Compound	Symmetry	Case	Method	Remark	Result	expt.
Pb3SeTe4Zn2	C2/m, No. 12	-	PET-MAD-S 1.6 (machine-learned potential)	-	lowest zone-center optical phonon frequency (negative if imaginary) -50.18 cm⁻¹	-
chalcopyrite MgN2Si	-	uniaxial strain ε = +1.6% along [001]	GGA-PBE	-	mean transverse strain ε_trans -0.599 %	-
zinc tin oxide ZnSnO2	P4mm, No. 99	-	SevenNet-l3i5+D3(BJ) (machine-learned potential)	doubtful: the cell is unstable against strain in DFT	elastic stiffness coefficient c11 98.25 GPa; elastic stiffness coefficient c12 75.38 GPa; elastic stiffness coefficient c13 7.90 GPa; elastic stiffness coefficient c33 15.99 GPa; elastic stiffness coefficient c44 -4.05 GPa	-
Sn2Ge5Si	Pm	+4.5% uniaxial strain along [100]	PBE+D3(BJ)	-	cell volume per atom 26.3 Å³ per atom	-
tungsten molybdenum oxide WMoO6	-	free-standing 2D crystal, -1.5% in-plane biaxial strain	GGA-PBE	-	average in-plane stress (tensile positive) -4.086 N/m	-
rubidium thallium vanadium fluoride Rb2TlVF6	P-1, No. 2	-	r2SCAN meta-GGA	-	maximum spin magnetic moment on a single atom 1.850 μB	-
SnSi3Ge4	Amm2	at 4 GPa	GGA-PBE	-	a-axis lattice constant 3.993 angstrom; lattice parameter b 8.008 angstrom; c-axis lattice parameter 11.31 angstrom; crystal density 4.531 g/cm3; mean nearest-neighbor separation 2.414 angstrom; distance from germanium to the closest atom in its first coordination shell 2.369 angstrom	-
CuInF4	Cmmm	+3.6% shear strain between [010] and [100]	PBE+U	doubtful	mean density of states in a window of roughly ±0.2 eV centred on EF 0.203 states/eV per atom; spin polarisation near the Fermi level -76.64 %	-
rhombohedral Bi2Se3	R-3m, No. 166	at a pressure of 3 GPa	PBE+D3	doubtful: the gap is so narrow that the bands may be crossed or inverted	computed direct band gap 0.112 eV	Bi2Se3 (tetradymite type, R-3m) at ambient pressure: band gap = 0.28 eV
aluminum tantalum oxide AlTaO4	Cmmm, No. 65	-	WC	without LO-TO splitting	highest optical phonon frequency at Γ 845 cm⁻¹	-
CMoNNb	R3m, No. 160	biaxial ε∥ = -1%, (0001) plane	GGA-PBE	-	strain perpendicular to the (0001) plane 0.926 %	-
HfZrNi6 intermetallic	P-6m2, No. 187	biaxial ε∥ = -0.5%, (10-10) plane	GGA-PBEsol	-	mean density of states in a window of roughly ±0.2 eV centred on EF 0.253 states/eV per atom; total energy per atom referenced to zero strain 0.739 meV atom⁻¹; average in-plane normal stress (+ tensile, − compressive) -1.785 GPa	-
indium gallium aluminum phosphide InGa4AlP6	R3, No. 146	biaxial ε∥ = +1%, (0001) plane	r²SCAN+D3(BJ)	-	total energy per atom referenced to zero strain 2.479 meV atom⁻¹; average in-plane normal stress (+ tensile, − compressive) 1.907 GPa	-
H4NF	P63mc	-0.5% biaxial strain in the (0001) plane	r2SCAN meta-GGA	-	lowest zone-center optical phonon frequency (negative if imaginary) 54.31 cm⁻¹; mean high-frequency relative permittivity 1.742; mean long-wavelength refractive index 1.320; refractive index difference ne − no 0.002	unstrained H4NF (solid, P63mc): refractive index = 1.315 (at 589 nm)
cadmium tin magnesium oxide CdSnMgO3	Pmm2, No. 25	-	GGA-PBEsol	-	electron band mass 0.38 m0	-
β-brass (CuZn)	Pm-3m	-	GGA-PBE	-	cell volume per atom 13.1 Å³ per atom	volume = 12.77 Å³/atom (diffraction)
TaNbC	P3m1	+0.75% biaxial strain in the (0001) plane	DFT-LDA	-	cell volume per atom 13.6 Å³ per atom	-
manganese zinc titanium oxide MnZnTiO4	Imma, No. 74	uniaxial strain ε = -0.75% along [001]	rigid-ion Morse (force field)	-	total energy per atom referenced to zero strain 0.272 meV atom⁻¹; σ_uniaxial (tensile > 0) -1.020 GPa	-
V2Co3Cu3 intermetallic	C2/m, No. 12	uniaxial strain ε = -4.5% along [001]	PET-OMat-S (machine-learned potential)	-	cell volume per atom 11.4 Å³ per atom	-
gold cadmium antimonide AuCdSb3	I4mm, No. 107	-	rVV10	doubtful	mean density of states in a window of roughly ±0.2 eV centred on EF 0.509 states/eV per atom	-
GeS2	-	free-standing 2D crystal	SevenNet-l3i5 (machine-learned potential)	-	lowest zone-center optical phonon frequency (negative if imaginary) 116.8 cm⁻¹	-
rock-salt NZr	Fm-3m, No. 225	-	PW91	-	mean density of states in a window of roughly ±0.2 eV centred on EF 0.340 states/eV per atom; average vF 10.03 10⁵ m/s	-
rutile O2Ti	-	biaxial ε∥ = +3%, (100) plane	PBE0	-	computed electronic band gap 4.02 eV	unstrained O2Ti (rutile, P42/mnm): band gap = 3.03 eV (bulk)
SnGeSeTe	-	sheet, -0.8% uniaxial strain along a shortest lattice vector	DFT-LDA	doubtful	E_vac − E_CBM 3.68 eV	-
Ge3SiO8	P2/m	+2% biaxial strain in the (100) plane, other dimensions held	GGA-PBE	-	harmonic mean of the directional hole effective masses 1.464 m0; total energy per atom referenced to zero strain 12.63 meV atom⁻¹; average in-plane normal stress (+ tensile, − compressive) 10.77 GPa	-
tungsten molybdenum sulfide WMoS4	R3m, No. 160	-	LAK	doubtful: it includes the strain energy of another functional's geometry	ΔHf -0.89 eV per atom	-
magnesium cadmium iron oxide Mg2CdFeO4	P4/mmm, No. 123	-	HSE06 hybrid DFT	-	computed electronic band gap 0.00 eV	-
rutile O2Sn	P4_2/mnm, No. 136	-	r2SCAN meta-GGA	-	polycrystalline shear modulus in the Voigt-Reuss-Hill approximation 99.60 GPa; Hill-averaged Young's modulus 258.8 GPa; elastic stiffness coefficient c11 261.7 GPa; elastic stiffness coefficient c12 181.5 GPa; elastic stiffness coefficient c13 159.3 GPa	shear modulus = 101.8 GPa (rutile), Young's modulus = 263 GPa (298 K), C11 = 261.7 GPa (cassiterite (rutile structure), 298 K), C12 = 177 GPa (single crystal, ultrasonic pulse superposition), C13 = 155.5 GPa (cassiterite (rutile structure), 298 K)
WNb2	Fmmm	-	GGA-PBEsol	-	crystal density 12.20 g/cm3; mean nearest-neighbor separation 2.760 angstrom; a-axis lattice constant 3.211 angstrom; lattice parameter b 4.560 angstrom; c-axis lattice parameter 13.74 angstrom; mean bond length between the Nb site and its 8 nearest neighbours 2.802 angstrom	-
Ti5Te2Se2	C2/m	-1.2% biaxial strain in the (100) plane	GGA-PBEsol	-	mean density of states in a window of roughly ±0.2 eV centred on EF 0.705 states/eV per atom; total energy per atom referenced to zero strain 2.281 meV atom⁻¹; average in-plane normal stress (+ tensile, − compressive) -1.690 GPa	-
WMo3 intermetallic	C2/m, No. 12	biaxial ε∥ = -1%, (010) plane	EAM (force field)	-	cell volume per atom 15.6 Å³ per atom	-
SrCaRu2O6	I-42m	-	r²SCAN+rVV10	-	mean density of states in a window of roughly ±0.2 eV centred on EF 0.284 states/eV per atom; spin polarisation near the Fermi level -96.24 %; maximum spin magnetic moment on a single atom 1.136 μB	-